{"compound": "Zr₅C₂N₃", "space_group": "C2/m", "system": "shear strain of +1.8% between the [010] and [100] directions", "method": "PBE", "density of states within about 0.2 eV of the Fermi level [states/eV per atom]": 0.253, "energy relative to the unstrained cell [meV/atom]": 2.362, "shear stress [GPa]": 3.358}
{"compound": "orthorhombic dinickel silicide", "system": "biaxially strained by +1.5% in the (001) plane", "method": "PET-MAD-S 1.6 (machine-learned potential)", "volume [Å³ per atom]": 10.8, "observed": "unstrained Ni2Si (Pnma): volume 10.92 Å³/atom (diffraction)"}
{"compound": "ZrCo₆Ge₃Si₃", "space_group": "P6̄m2", "system": "uniaxial [11̄00] strain of +1.6%, laterally clamped", "method": "PBEsol", "density of states within about 0.4 eV of the Fermi level [states/eV per atom]": 0.705, "energy relative to the unstrained cell [meV/atom]": 3.139, "uniaxial stress, positive in tension [GPa]": 5.312}
{"compound": "lithium hexafluoromanganate(IV)", "space_group": "P3̄1c", "system": "[0001] axis strained uniaxially by +3%", "method": "PBE", "lattice constant a [Å]": 4.977, "lattice constant c [Å]": 9.286, "density [g/cm³]": 3.048, "mean distance to the nearest neighbour [Å]": 1.893, "shortest distance from Mn to its first shell of neighbours [Å]": 1.837, "longest distance from Mn to its first shell of neighbours [Å]": 1.837}
{"compound": "ZrNbCN", "space_group": "R3m", "system": "under biaxial strain of +2% in the (0001) plane, other dimensions fixed", "method": "PBEsol", "mean distance to the nearest neighbour [Å]": 2.263, "shortest distance from Zr to its first shell of neighbours [Å]": 2.301, "longest distance from Zr to its first shell of neighbours [Å]": 2.324}
{"compound": "TaTi₄C₅", "space_group": "R3̄m", "system": "biaxially strained by +1.5% in the (0001) plane", "method": "GFN1-xTB (tight binding)", "energy relative to the unstrained cell [meV/atom]": 6.871, "mean in-plane stress, positive in tension [GPa]": 7.489}
{"compound": "AlBNSb", "space_group": "Pmm2", "method": "r2SCAN", "density of states within about 0.2 eV of the Fermi level [states/eV per atom]": 0.226}
{"compound": "BST50", "space_group": "Fm3̄m", "method": "r2SCAN", "lattice constant a [Å]": 7.915, "density [g/cm³]": 5.582, "mean distance to the nearest neighbour [Å]": 2.143, "shortest distance from Sr to its first shell of neighbours [Å]": 2.798, "longest distance from Sr to its first shell of neighbours [Å]": 2.798}
{"compound": "wurtzite SiGe", "system": "[112̄0] axis strained uniaxially by -1.2%", "method": "LDA", "remark": "without LO-TO splitting", "highest zone-center phonon frequency [cm⁻¹]": 417, "observed": "Si0.5Ge0.5 (diamond-type random alloy, Fd-3m): highest zone-centre phonon 490 cm⁻¹ (film, 300 K, Raman scattering)"}
{"compound": "GeSi5C6", "space_group": "P3m1", "method": "MS2", "theoretical smallest direct gap [eV]": 3.420}
{"compound": "Ag2FeMn3O8", "space_group": "Pmc21", "method": "r2SCAN", "largest spin moment on one atom [μB]": 4.080}
{"compound": "carbon dioxide", "space_group": "P4₂/mnm", "system": "9 GPa", "method": "r2SCAN+D3(BJ)-ATM", "volume [Å³ per atom]": 7.7, "observed": "CO2 (Pa-3) at ambient pressure: volume 14.82 Å³/atom (150 K, diffraction)"}
{"compound": "Cd₂Zn₂S₃Se", "space_group": "P3m1", "method": "PET-OMAD-S (machine-learned potential)", "shear modulus (Hill average) [GPa]": 22.42, "Young's modulus (Hill average) [GPa]": 60.21, "elastic constant C11 [GPa]": 92.66, "elastic constant C12 [GPa]": 50.00, "elastic constant C13 [GPa]": 43.38, "elastic constant C33 [GPa]": 115.8}
{"compound": "NbSi₄C₅", "space_group": "P3m1", "method": "PET-MAD-S 1.6 (machine-learned potential)", "formation energy [eV per atom]": -0.19}
{"compound": "HgZnCl₄", "system": "2D form", "method": "LDA", "electron affinity [eV]": 4.85}
{"compound": "IrCo₂", "space_group": "P3̄m1", "system": "[0001] axis strained uniaxially by -2.4%", "method": "PBEsol", "remark": "not the ground state", "density of states within about 0.2 eV of the Fermi level [states/eV per atom]": 1.329, "mean Fermi velocity [10⁵ m/s]": 3.254, "spin polarisation near the Fermi level [%]": -16.63, "largest spin moment on one atom [μB]": 1.565, "energy relative to the unstrained cell [meV/atom]": 9.858, "uniaxial stress, positive in tension [GPa]": -10.83}
{"compound": "zincblende lead selenide", "method": "PET-MAD-S 1.6 (machine-learned potential)", "remark": "doubtful: it includes the strain energy of another functional's geometry", "energy relative to the Pm-3m structure [meV/atom]": -16.37}
{"compound": "LiHgB₂C₂", "space_group": "P3̄m1", "system": "2 GPa", "method": "PBE+D3(BJ)", "volume [Å³ per atom]": 10.0}
{"compound": "InAlPSb", "space_group": "R3m", "method": "PET-OMat-S (machine-learned potential)", "volume [Å³ per atom]": 28.0}
{"compound": "CoPtNi", "space_group": "Imm2", "system": "under biaxial strain of +2% in the (001) plane, other dimensions fixed", "method": "PBE", "mean distance to the nearest neighbour [Å]": 2.595, "shortest distance from Pt to its first shell of neighbours [Å]": 2.590, "longest distance from Pt to its first shell of neighbours [Å]": 2.706}
{"compound": "cubic CaCoO₃", "system": "12 GPa", "method": "revPBE", "density of states within about 0.2 eV of the Fermi level [states/eV per atom]": 0.633, "spin polarisation near the Fermi level [%]": -76.99, "largest spin moment on one atom [μB]": 1.727}
{"compound": "CaPbSn₂O₆", "space_group": "Pmm2", "method": "MACE-MPA-0 (machine-learned potential)", "formation energy [eV per atom]": -1.90}
{"compound": "Cd₄P₆ICl", "space_group": "C2", "method": "r2SCAN", "formation energy [eV per atom]": -0.42}
{"compound": "wurtzite gallium phosphide", "space_group": "P6₃mc", "system": "[112̄0] axis strained uniaxially by +0.5%", "method": "PBEsol", "remark": "without LO-TO splitting", "highest zone-center phonon frequency [cm⁻¹]": 366, "observed": "unstrained GaP (zinc blende, F-43m): highest zone-centre phonon 367 cm⁻¹ (Raman spectroscopy)"}